Computed values

HSE run on SrCa7Ni4 in P1 finished: computed E_gap = 0.00 eV
HSE12 run on intermetallic Sn2HgBi2 in P-1, #2, (001) surface plane, 17.2 Å slab finished: computed E_gap = 0.00 eV
v2-sregTM run on intermetallic AgCu2Al4 in I4mm, #107, (100) surface plane, 5.5 Å slab finished: computed E_gap = 0.00 eV
PBEsol+DMFT run on BiCoO3 (bismuth cobaltate) in Pnma, #62 finished: computed E_gap = 0.00 eV [expt.: BiCoO3 (tetragonal perovskite, P4mm): band gap = 1.7 eV (powder, soft X-ray emission and absorption)]